{"compound": "tetragonal CuCd2InSe4", "space_group": "I-42m", "method": "GGA-PBEsol", "bulk modulus B0 [GPa]": 57}
{"compound": "rhombohedral SrPbH6", "space_group": "R-3", "method": "GGA-PBEsol", "bulk modulus B0 [GPa]": 28}
{"compound": "Nb6FeSb2", "space_group": "P-62m", "method": "MACE-MPA-0 (machine-learned potential)", "bulk modulus B0 [GPa]": 182}
{"compound": "rhombohedral RbScSSe", "space_group": "R3m", "method": "HSE", "bulk modulus B0 [GPa]": 47}
{"compound": "Cd2PbS3", "space_group": "I4/mmm", "method": "SevenNet-l3i5 (machine-learned potential)", "bulk modulus B0 [GPa]": 63}
{"compound": "Sr4Rh2Au2CN", "space_group": "I4/mmm", "method": "MACE-MPA-0 (machine-learned potential)", "bulk modulus B0 [GPa]": 53}
{"compound": "cubic LiHfIrSn", "space_group": "F-43m", "method": "r²SCAN", "bulk modulus B0 [GPa]": 156}
{"compound": "tetragonal VSi2", "space_group": "I4/mmm", "measured": "VSi2 (P6222): bulk modulus = 167.2 GPa (single crystal, Hill average of measured single-crystal elastic constants)", "method": "GGA-PBEsol", "bulk modulus B0 [GPa]": 185}
{"compound": "tetragonal U2Fe2Ga", "space_group": "P4/mbm", "method": "GGA-PBEsol", "bulk modulus B0 [GPa]": 172}
{"compound": "Pd6CdSb", "space_group": "P4/mmm", "method": "PET-OMAD-S (machine-learned potential)", "bulk modulus B0 [GPa]": 162}
{"compound": "trigonal RbCoCrF6", "space_group": "P312", "method": "PET-OMat-S (machine-learned potential)", "bulk modulus B0 [GPa]": 35}
{"compound": "rhombohedral MgScS2", "space_group": "R-3m", "method": "HSE", "bulk modulus B0 [GPa]": 92}
{"compound": "tetragonal ScHfAs", "space_group": "P4/nmm", "system": "keeping the ScHfSb lattice", "method": "GGA-PBEsol", "bulk modulus B0 [GPa]": 58}
{"compound": "orthorhombic Cd2MnPN4", "space_group": "Amm2", "system": "keeping the Zn2MnPN4 lattice", "method": "r²SCAN", "bulk modulus B0 [GPa]": 309}
{"compound": "rhombohedral Y5O", "space_group": "R-3m", "method": "SevenNet-l3i5 (machine-learned potential)", "bulk modulus B0 [GPa]": 46}
{"compound": "rhombohedral GaBN2", "space_group": "R3m", "method": "GGA-PBEsol", "bulk modulus B0 [GPa]": 246}